Computed values

According to HSE06, CaMgTi2O6 (space group R3) has a computed VBM–CBM gap of 5.3 eV.
According to HSE06, YZnPO (space group R-3m) has a computed VBM–CBM gap of 2.0 eV.
At the r²SCAN+rVV10 level, ThAsPo (space group P4/nmm) shows a computed VBM–CBM gap of 0.0 eV.
According to r²SCAN, cubic lanthanum titanium trioxide (space group Pm-3m) has a computed VBM–CBM gap of 0.0 eV. In experiments on LaTiO3 (orthorhombic perovskite, Pnma), the band gap is 0.2 eV (Mott gap).
According to HSE06, WSb2O6 (space group Pc) has a computed VBM–CBM gap of 2.9 eV. In experiments on WSb2O6 (P-1), the band gap is 2.38 eV (nanostructure, UV-vis absorption edge of a suspension).
According to DD-r²SCANH with spin-orbit coupling, mercury(II) molybdate (HgMoO4) (space group Pmn21) has a computed VBM–CBM gap of 5.3 eV.
At the GW (G₀W₀@HSE06) level, SrB2C2 (space group I4/mcm) (start: HSE06) shows a computed VBM–CBM gap of 1.1 eV.
At the HSE06 level, SrMgAsF (space group P4/nmm) shows a computed VBM–CBM gap of 2.2 eV.
According to r²SCAN+rVV10, tetragonal bismuth oxyiodide has a computed VBM–CBM gap of 1.9 eV. Measurements on it find a band gap of 1.76 eV.
At the HSE06 level, RuTeSe (space group P213) shows a computed VBM–CBM gap of 1.2 eV.
At the HSE06 level, cobalt phosphosulfide (CoPS) (space group Pca21) shows a computed VBM–CBM gap of 2.1 eV. In the lab, CoPS (pyrite-type derivative, tetragonal) shows a band gap of 0.4 eV (298 K).
At the r²SCAN level, Sr3Au2Te2 (space group R-3m) shows a computed VBM–CBM gap of 0.0 eV.